First-principles data

formula	symmetry	case	theory	remark	ω_max(Γ) [cm^-1]	experimental value
Sn3Mg	No. 221	-	PBEsol	without LO-TO splitting	152	-
A15 AuV3	No. 223	(110)-plane biaxial strain: +0.8%	PBEsol	without LO-TO splitting	238	-
ZnCs2F5	No. 123	+2% biaxial strain parallel to (001), zero out-of-plane strain	MACE-MPA-0 (machine-learned potential)	without LO-TO splitting	436	-
ordered Cd0.25Hg0.75O	No. 6	+2% biaxial strain parallel to (010), zero out-of-plane strain	rVV10	without LO-TO splitting	517	-
ordered IrPTe0.75S0.25	No. 146	(0001)-plane biaxial strain: -1.5%	HSE06	without LO-TO splitting	428	-
NaAlS2	P-3m1	-	vdW-DF-C09	without LO-TO splitting	452	-
ScBi2O4Br	P4/mmm	-	PBEsol	without LO-TO splitting	555	-
MgAgCsTe2	No. 119	-	PBEsol	without LO-TO splitting	253	-
NiAs-type IrSb	-	+3.6% uniaxial deformation along [1-100]	r²SCAN	without LO-TO splitting	182	-
CdAgSbO4	No. 82	-	PBEsol	without LO-TO splitting	682	-
Ga4Ta4Sc3Hf	No. 107	-	SevenNet-0 (machine-learned potential)	without LO-TO splitting	180	-
Cu2TeI6	No. 148	-	LDA	without LO-TO splitting	201	-
In2As2STe5	R3m	on the lattice of Bi2As2STe5	r2SCAN+rVV10	without LO-TO splitting	228	-
S	No. 67	-	HSE06+D3	without LO-TO splitting	774	S (orthorhombic (rhombic), Fddd): highest zone-centre phonon 477 cm⁻¹ (100 K, Raman-active Ag internal mode, Raman scattering)
WPt	Pmma	-	HSE06	without LO-TO splitting	193	-
CoPdCu2N	P4/mmm	-1.5% biaxial strain in the (001) plane	PBEsol	without LO-TO splitting	631	-
PbSnAu2Cu2O4	No. 5	-	PBEsol	without LO-TO splitting	567	-
D022 Pd3Nb	No. 139	-	WC	without LO-TO splitting	213	-
CuPt2Mo	No. 123	-	PBEsol	without LO-TO splitting	243	-
InNaCs2H6	No. 225	-	LDA	without LO-TO splitting	1358	-
Al2GaBN4	No. 160	-	PET-OMat-S (machine-learned potential)	without LO-TO splitting	1086	-
Bi2LaO4Br	No. 123	-	MACE-MPA-0 (machine-learned potential)	without LO-TO splitting	491	-
ordered In0.5Ga0.5As0.5Sb0.5	No. 25	-	N12	without LO-TO splitting	233	-
CuNiRhHf	No. 47	+1.6% biaxial strain parallel to (001), zero out-of-plane strain	HSE06	without LO-TO splitting	226	-
B4Al2N3P3	C222	-	r²SCAN	without LO-TO splitting	903	-
Zn7Rh2	P-31m	-	PBEsol	without LO-TO splitting	203	-
GaBa3O	No. 221	-	HSE06	without LO-TO splitting	161	-
wurtzite CdO	P63mc	-	rev-vdW-DF2	without LO-TO splitting	438	CdO (rocksalt, Fm-3m): highest zone-centre phonon 262 cm⁻¹ (infrared measurements)
SnGe6Si	I-4	+3% biaxial strain in the (001) plane	LDA	without LO-TO splitting	354	-
NaCaLuH6	P-6	at 5 GPa	HSE06	without LO-TO splitting	1329	-
γ′-Co3Ti	-	-	r²SCAN	doubtful; without LO-TO splitting	302	-
LiAgTe	No. 62	constrained to the NaLiTe lattice	r²SCAN	without LO-TO splitting	317	-